DFT results

We ran HSE on rhombohedral ordered Ba<sub>0.5</sub>Sr<sub>0.5</sub>Se<sub>0.5</sub>Te<sub>0.5</sub> (space group R3m, no. 160) and found that its formation enthalpy is -2.12 eV/atom.
We ran GGA-PBEsol on orthorhombic ordered ZrPTe<sub>0.5</sub>Se<sub>0.5</sub> (space group Imm2, no. 44) and found that its average volume per atom is 19.8 Å³ per atom.
We ran r²SCAN on rhombohedral B<sub>2</sub>PSb (space group R3m, no. 160) (+1% [11-20] uniaxial strain) and found that its E<sub>strain</sub> is 1.223 meV atom⁻¹ and its σ<sub>uniaxial</sub> (tensile > 0) is 2.615 GPa.
When hexagonal CoB (cobalt boride) (space group P6<sub>3</sub>/mmc, no. 194) is calculated with revTPSS, the average volume per atom is 8.0 Å³ per atom. When CoB (Pnma) is measured, the volume is 7.86 Å³/atom (diffraction).
When monoclinic ordered LiSn<sub>0.5</sub>Ge<sub>0.5</sub>Se<sub>0.5</sub>S<sub>1.5</sub> (space group Cm, no. 8) is calculated with SevenNet-l3i5 (machine-learned potential), the bulk elastic modulus is 24 GPa.
When tetragonal ZrHfN<sub>2</sub>O (space group I4mm, no. 107) is calculated with MACE-MPA-0 (machine-learned potential), the average volume per atom is 17.8 Å³ per atom.
We ran DFT-LDA on tetragonal BiAgOSe (space group P4/nmm, no. 129) and found that its calculated direct gap E<sub>g</sub>,dir is 0.569 eV.
When tetragonal CaHN (space group I4mm, no. 107) is calculated with DD-RSH-CAM, the calculated energy band gap is 4.33 eV.
We ran r2SCANh on orthorhombic GeS (space group Pnma, no. 62) and found that its calculated direct gap E<sub>g</sub>,dir is 1.840 eV. Experimentally, GeS (Pnma) has a smallest direct gap of 1.6 eV (single crystal, room-temperature absorption).
We ran HSE on Sc2GaN3 (space group I4/mmm) (at 9 GPa) and found that its calculated direct gap E<sub>g</sub>,dir is 1.500 eV.
When tetragonal Ag<sub>2</sub>ZnI<sub>4</sub> (silver zinc iodide) (space group P-42m, no. 111) is calculated with PET-MAD-S 1.6 (machine-learned potential), the average volume per atom is 36.4 Å³ per atom.
We ran HSE12s on Zr3C2P (space group P63/mmc) and found that its average volume per atom is 14.6 Å³ per atom.
We ran DSH on tetragonal ordered GaMo<sub>0.5</sub>W<sub>0.5</sub>O<sub>4</sub>F (space group P-4m2, no. 115) (uniaxially strained by +1.6% along [100], zero transverse strain) and found that its calculated direct gap E<sub>g</sub>,dir is 6.722 eV.
When rhombohedral ordered CoSbTe<sub>0.25</sub>Se<sub>0.75</sub> (space group R3, no. 146) is calculated with PET-OMat-S (machine-learned potential), the elastic modulus C<sub>44</sub> is 72.33 GPa, the highest Γ-point phonon frequency of the simulation cell is 269.8 cm⁻¹, the ν (Hill average) is 0.238, the polycrystalline P-wave velocity is 4.923 km s⁻¹, the polycrystalline transverse sound velocity is 2.886 km s⁻¹ and the θ<sub>D</sub> from the mean sound velocity is 357.7 K.
We ran HSE on orthorhombic HfSi<sub>2</sub>C<sub>3</sub> (space group Imm2, no. 44) and found that its average volume per atom is 12.0 Å³ per atom.
We ran r²SCAN on tetragonal Hf-Ag-Cu-Ni compound Hf<sub>8</sub>Ag<sub>2</sub>CuNi (space group I4/mmm, no. 139) and found that its electronic density of states near the Fermi level (within about 0.4 eV) is 0.566 states/eV per atom and its highest Γ-point phonon frequency of the simulation cell is 166.9 cm⁻¹.